When the (110) face of tantalum dioxide (TaO2) in I4_1/a (6.8 Å film) is calculated with PBEsol, the γ_surf is 0.93 J/m². When a neutral S-on-P antisite in Sc4Sb2PS in P2/m (32-atom cell) is calculated with r2SCAN, the avg. 1NN radial relaxation around the defect (+ outward, − inward) is 0.039 Å and the maximum host-atom displacement is 0.040 Å. We ran HSE06 on CuCoRu2(11-20) surface in P-6m2 (7.8 Å film) and found that its net magnetic moment μ is 1.24 μ_B/atom. We ran PET-MAD-S 1.6 (machine-learned potential) on a substitutional Cd impurity at the Sn site in SnAl5Ba5 in P-6m2 (1 in 4) and found that its ΔE_sub is 1.61 eV. When hexagonal SnNi3(10-10) surface (4.5 Å film) is calculated with HSE03, the E_vac − E_F is 4.53 eV. When HgK2Te2 in C2/m is calculated with HSE06, the calculated energy band gap is 2.28 eV. When ordered Ga0.6Al0.4P0.2As0.8(010) surface in Cm (8.0 Å film) is calculated with PBEsol, the IP is 5.22 eV. We ran r2SCAN on a substitutional As impurity at the Sn site (next to 1 Ge and 3 Si) in ordered Si0.5Ge0.1875Sn0.3125 in P1 (1 in 10) and found that its unit-cell edge length a is 4.138 Å, its lattice constant b is 9.136 Å, its cell parameter along the c axis is 10.85 Å, its average bond length at the dopant site (4 nearest neighbors) is 2.510 Å and its relative change in volume per atom is -1.061 %. We ran r2SCAN on a neutral Ni-site vacancy in AlNiTi2 in I4/mmm (32-atom cell) and found that its N(E) within ~0.4 eV of E_F is 1.002 states/eV per atom. We ran r²SCAN+D3(BJ) on a substitutional La impurity at the Ba site in barium oxide (BaO) in P4_2/mnm (1 in 16) (remark: doubtful: it includes the strain energy of another functional's geometry) and found that its ΔE_sub is -1.09 eV. As measured, undoped Gd2Sn2O7 (Fd-3m) has a band gap of 4.9 eV (experimental value quoted from Pei et al.). We ran PBEsol on Hf substituting for Gd in Gd2Sn2O7 in Fd-3m (1 in 8) and found that its calculated widest band gap in the vicinity of the Fermi level is 2.608 eV and its calculated HOMO-LUMO energy gap ΔE_HL is 0.000 eV. When a substitutional Ag impurity at the Pt site in Sn3Pt2 in P6_3/mmc (25% Ag) is calculated with HSEsol, the N(E) within ~0.4 eV of E_F is 0.280 states/eV per atom. When O substituting for C in Si5C in P-6m2 (25% O) is calculated with PBEsol, the unit-cell edge length a is 3.635 Å, the cell parameter along the c axis is 17.78 Å, the average bond length at the dopant site (4 nearest neighbors) is 2.046 Å and the relative change in volume per atom is 2.326 %. When the (010) surface of CuInGa3 in P21/m (5.8 Å film) is calculated with PBEsol, the E_vac − E_F is 4.48 eV. We ran MVS on TeSe(010) surface in P2_12_12_1 (16.4 Å film) (remark: doubtful) and found that its N(E) within ~0.2 eV of E_F is 0.232 states/eV per atom. When a substitutional La impurity at the Ba site in Ga4Ba in I4/mmm (1 in 5) is calculated with r2SCAN, the ΔE_sub is -0.28 eV. When the (100) surface of SrNiSi3 in I4mm (8.3 Å film) is calculated with PBEsol, the E_vac − E_F is 3.83 eV. When In5Ir2(001) surface in C2/c (7.6 Å film) is calculated with HSE06, the E_vac − E_F is 4.18 eV. We ran PBEsol+DMFT on Ru3Mn3V2 in R3m and found that its largest paramagnetic-state d-shell local moment at long times is 3.479 μB and its largest unscreened (instantaneous) d-shell local moment is 3.669 μB. When Al4CuRh5(110) surface in P4/mmm (4.2 Å film) is calculated with HISS, the E_vac − E_F is 4.80 eV. We ran PET-OMat-S (machine-learned potential) on a substitutional Zn impurity at the Ga site (site 1 of 2) in GaSc3O6 in R-3 (1 in 4) and found that its ΔE_sub is 2.28 eV. We ran r2SCAN on Zn4YCa(100) surface in Immm (4.4 Å film) and found that its calculated energy band gap is 0.00 eV. We ran LDA on a neutral Hg-site vacancy (site 3 of 7) in ordered Cd0.125Hg0.875S0.5Se0.5 in Pm (32-atom cell, from the pure elements) (remark: doubtful: it includes the strain energy of another functional's geometry) and found that its defect formation enthalpy ΔH_f is 2.50 eV. When double perovskite CdBa2TeO6(110) surface (11.8 Å film) is calculated with HISS+SOC, the IP is 7.34 eV.